{"compound": "Sc3IrZn2", "space_group": "I4/mmm", "system": "+1% biaxial strain in the (001) plane", "method": "PET-OMat-S (machine-learned potential)", "mean atomic volume [A^3/atom]": 18.2}
{"compound": "tetragonal BaAg₂SiSe₄", "space_group": "No. 121", "method": "GGA-PBEsol", "mean atomic volume [A^3/atom]": 25.4}
{"compound": "cubic chromium germanide (Cr₃Ge)", "space_group": "No. 225", "system": "(111)-plane biaxial strain: +0.5%", "method": "GGA-PBEsol", "mean atomic volume [A^3/atom]": 12.0}
{"compound": "VRh3", "space_group": "Pm-3m", "system": "+2.4% biaxial strain in the (111) plane", "method": "DFT-LDA", "mean atomic volume [A^3/atom]": 13.4, "measured": "unstrained VRh3 (Pm-3m): volume = 13.66 Å³/atom (diffraction)"}
{"compound": "rhombohedral strontium ruthenium nickel oxide (SrRuNi₃O₈)", "space_group": "No. 166", "method": "SevenNet-0 (machine-learned potential)", "mean atomic volume [A^3/atom]": 13.5}
{"compound": "Zr2WSi2", "space_group": "P4/mbm", "method": "HSE12s", "mean atomic volume [A^3/atom]": 16.8}
{"compound": "monoclinic C₂H₉N₄O₄P", "space_group": "No. 9", "system": "under 3 GPa", "method": "r2SCAN+D3(BJ)", "mean atomic volume [A^3/atom]": 7.9, "measured": "C2H9N4O4P (Cc) at ambient pressure: volume = 9.31 Å³/atom (293 K, diffraction)"}
{"compound": "monoclinic magnesium tin zinc selenide (Mg₂SnZnSe₄)", "space_group": "No. 12", "method": "PET-OMat-S+D3(BJ) (machine-learned potential)", "mean atomic volume [A^3/atom]": 21.4}